[TM] WHg2TlF6 (Immm), substitutional Cl impurity at the F site (site 1 of 2), substituted fraction x = 1/18: D(E) averaged from about 0.4 eV below to about 0.4 eV above E_F = 0.788 states/eV per atom
[r2SCANh] SrLaAgS2Te (Cmcm): calculated largest spacing between adjacent energy levels near the Fermi level = 1.966 eV, calculated E_gap (HOMO-LUMO) = 1.966 eV
[OFR2] TaW3S4Se4 (Cm), substitutional Sb impurity at the Se site (site 1 of 4), 25% Sb doping: D(E) averaged from about 0.4 eV below to about 0.4 eV above E_F = 0.248 states/eV per atom
[HSE06] SrIrCuZn (R3m), (11-20) surface, 6.4 Å slab: vacuum work function = 3.3 eV
[GGA-PBEsol] Tl3FeCl5 (Fmmm), neutral Tl vacancy (14-fold site), 36-site supercell: average outward relaxation of the first-neighbor shell around the defect = 0.045 angstrom, largest displacement of a host atom = 0.341 angstrom
[PET-MAD-S 1.6 (machine-learned potential)] Sc5Ru4In (P4/mmm): V/N = 18 A^3/atom
[LDA] Mn2Ag2AsS6 (C2/m), (110) surface, 5.1 Å slab (remark: not the ground state): magnetic moment per atom = 0.6 μB per atom
[PBEsol+D3(BJ)] K2MgSnTe4 (I-42m), (100) surface, 4.3 Å film: CBM depth below vacuum = 3.8 eV
[PBEsol+U] scheelite-type ScVO4: calculated largest spacing between adjacent energy levels near the Fermi level = 2.686 eV, calculated E_gap (HOMO-LUMO) = 2.686 eV; vs expt.: ScVO4 (I41/amd): optical gap 3.49 eV (77 K, lowest band of the luminescence excitation spectrum)
[r²SCAN] RuNi5Cu2 (Immm): cell parameter a = 5.032 angstrom, unit cell dimension b = 5.100 angstrom, lattice parameter c = 7.049 angstrom, theoretical density = 9.576 g/cm^3, avg. NN distance r_NN = 2.513 angstrom, mean separation ⟨d⟩ between nickel and its 12 closest neighbors = 2.520 angstrom
[LDA] Ge5Te6 (C2/m), (110) surface, 5.8 Å film (remark: doubtful: the cells may differ in a second way, such as a distortion that only some of them made, so their differences needn't come from the stated change): D(E) averaged from about 0.2 eV below to about 0.2 eV above E_F = 0.465 states/eV per atom
[BEEF-vdW] LaAlSi2 (P-3m1), (11-20) surface, 4.2 Å slab: vacuum work function = 4.0 eV